{"formula": "ScNi2Si", "sg": "P63/mmc, No. 194", "xc": "GGA-PBEsol", "compression modulus [GPa]": 152}
{"formula": "NiAu2Ga", "sg": "Pmmm, No. 47", "xc": "HSE06 hybrid DFT", "N(E) within ~0.2 eV of EF [states/eV per atom]": 0.362, "average Fermi velocity [10⁵ m/s]": 7.847}
{"formula": "8H-SiC", "case": "+3% strain applied along the [0001] axis", "xc": "GGA-PBEsol", "volume per atom [Å³/atom]": 10.6, "expt.": "unstrained SiC (8-layer polytype, P63mc): volume 10.34 Å³/atom (diffraction)"}
{"formula": "Ga5N4Sb", "sg": "Cm, No. 8", "xc": "r2SCAN meta-GGA", "ρ [g/cm³]": 6.286, "mean distance to the closest neighbouring atom [Å]": 2.032, "a [Å]": 11.36, "cell parameter along the b axis [Å]": 3.350, "lattice parameter c [Å]": 8.434, "conventional unit-cell parameter β [°]": 119.9}
{"formula": "Cs2HgTe", "sg": "Fm-3m, No. 225", "xc": "r2SCAN meta-GGA", "volume per atom [Å³/atom]": 45.6}
{"formula": "Ga2AlNAs2", "sg": "P3m1, No. 156", "case": "at the lattice parameters of In2AlNAs2", "xc": "SG4", "N(E) within ~0.2 eV of EF [states/eV per atom]": 0.127}
{"formula": "Pb3Sn3SeS5", "sg": "Cm, No. 8", "xc": "PBE0", "remark": "doubtful: it includes the strain energy of another functional's geometry", "mixing enthalpy with respect to R3m PbSnSe2 and R3m PbSnS2 [meV atom⁻¹]": 1.051}
{"formula": "Cs2CdZnF6", "sg": "Fm-3m, No. 225", "xc": "PET-MAD-S 1.6 (machine-learned potential)", "remark": "without LO-TO splitting", "maximum zone-center phonon frequency (no LO-TO splitting) [cm⁻¹]": 455}
{"formula": "MAX-phase Nb2GaC", "case": "+2.4% (10-10) biaxial strain, out-of-plane dimension fixed", "xc": "GGA-PBEsol", "lowest optical phonon frequency at Γ (imaginary shown as negative) [cm⁻¹]": 73.88}
{"formula": "Sr5CaGa4As8", "sg": "C2, No. 5", "xc": "GGA-PBEsol", "compression modulus [GPa]": 48}
{"formula": "YTa3Al8", "sg": "R3m, No. 160", "xc": "r2SCAN meta-GGA", "ρ [g/cm³]": 7.053, "mean distance to the closest neighbouring atom [Å]": 2.704, "a [Å]": 5.185, "lattice parameter c [Å]": 25.72, "mean distance between the tantalum site and the 16 closest atoms [Å]": 3.073}
{"formula": "chalcopyrite AgGaS2", "case": "under biaxial strain of -3% in the (110) plane", "xc": "r2SCAN meta-GGA", "volume per atom [Å³/atom]": 20.9, "expt.": "unstrained AgGaS2 (I-42d): volume 21.15 Å³/atom (diffraction)"}
{"formula": "K2Pd3Se4", "sg": "Fmmm, No. 69", "xc": "rMS-RPBEl", "remark": "doubtful", "hole effective mass (harmonic mean over directions) [m₀]": 1.613}
{"formula": "TiSi2C3", "sg": "I-4m2, No. 119", "case": "+1.5% strain applied along the [001] axis", "xc": "DFT-LDA", "total energy per atom referenced to zero strain [meV atom⁻¹]": 1.834, "axial stress under uniaxial loading (tensile positive) [GPa]": 3.845}
{"formula": "Rh4IrAl5", "sg": "P4/mmm, No. 123", "xc": "PET-OMat-S (machine-learned potential)", "compression modulus [GPa]": 197}
{"formula": "OsSi4As4", "sg": "P1, No. 1", "xc": "r2SCAN meta-GGA", "hole effective mass (harmonic mean over directions) [m₀]": 0.870}